DFT results

r²SCAN gives BaPtBi in P63/mmc a lattice parameter along the a axis of 4.709 Å, a lattice parameter c of 9.865 Å, a crystal density of 9.490 g/cm3, a ⟨dNN⟩ of 3.036 Å and a shortest nearest-neighbor distance of 2.719 Å.
r²SCAN predicts that monoclinic intermetallic Sc₃Pd₂Zn₇ in C2/m, #12 has a lattice parameter along the a axis of 8.941 Å, a unit-cell edge length b of 5.169 Å and a lattice parameter c of 8.955 Å.
r²SCAN gives orthorhombic hafnium tungsten titanium oxide (Hf₂WTiO₈) in Cmm2, #35 a lattice parameter along the a axis of 6.684 Å, a unit-cell edge length b of 6.752 Å, a lattice parameter c of 6.248 Å, a crystal density of 8.442 g/cm3, a ⟨dNN⟩ of 2.006 Å and a shortest nearest-neighbor distance of 1.973 Å.
r²SCAN predicts that a titanium-on-lead substitution (Ti_Pb) in rock-salt PbTe in Fm3̄m, #225 (1 in 16) has a lattice parameter along the a axis of 6.497 Å, a ⟨dNN⟩ (dopant site, 6-fold coordination) of 3.051 Å and a change in cell volume per atom of -1.784 %.
When TiAu (P4/nmm) is measured, a = 3.33 Å (TiCu type (B11), room-temperature phase). r²SCAN gives B11 TiAu in P4/nmm, #129 a lattice parameter along the a axis of 3.324 Å and a lattice parameter c of 6.094 Å.
r²SCAN gives Ba2YS3 in P-3m1 a lattice parameter along the a axis of 4.232 Å, a lattice parameter c of 10.86 Å, a crystal density of 4.532 g/cm3, a ⟨dNN⟩ of 2.977 Å and a shortest nearest-neighbor distance of 2.844 Å.
HSE06 gives Bi substituting for In (site 3 of 3) in In7Te10 in R32 (1 in 14) a lattice parameter along the a axis of 15.30 Å, a lattice parameter c of 19.47 Å, a ⟨dNN⟩ (dopant site, 4-fold coordination) of 3.073 Å and a change in cell volume per atom of 1.711 %.
When LaCo2 (Fd-3m) is measured, a = 7.449 Å. PBEsol gives cubic intermetallic LaCo₂ in Fd3̄m, #227 a lattice parameter along the a axis of 7.142 Å.
r²SCAN gives MgAgSn in F-43m a lattice parameter along the a axis of 6.480 Å.
r²SCAN predicts that orthorhombic In₃AlP₃As in Amm2, #38 has a lattice parameter along the a axis of 4.129 Å, a unit-cell edge length b of 8.265 Å, a lattice parameter c of 11.70 Å, a crystal density of 4.487 g/cm3, a ⟨dNN⟩ of 2.491 Å and an average distance from P to its 4 nearest neighbors of 2.519 Å.
r²SCAN gives a lead-on-gallium substitution (Pb_Ga) in tetragonal indium gallium aluminum nitride (In₂GaAlN₄) in P4̄2m, #111 (1 in 4) a lattice parameter along the a axis of 4.745 Å, a lattice parameter c of 4.801 Å, a ⟨dNN⟩ (dopant site, 4-fold coordination) of 2.261 Å and a change in cell volume per atom of 3.390 %.
PBEsol gives tetragonal copper indium chromium selenide (CuInCr₄Se₈) in I4̄m2, #119 a lattice parameter along the a axis of 7.425 Å and a lattice parameter c of 10.50 Å.